Computed values

Within MACE-MPA-0 (machine-learned potential), MgCd2Zn3O6 (Cm) is found to have an energy of formation of -1.60 eV per atom.

Within PBEsol, Ru4GeSi3 (R3) is found to have an energy of formation of -0.60 eV per atom.

cubic PbCsI3 was studied in SCAN (remark: doubtful: it includes the strain energy of another functional's geometry), where its energy of formation equals -1.26 eV per atom. Experiment gives PbCsI3 (Pnma) a formation enthalpy of -538.9 kJ/mol (solution calorimetry in DMSO).

Within PBEsol, KBiF6 (P42/mcm) is found to have an energy of formation of -2.21 eV per atom.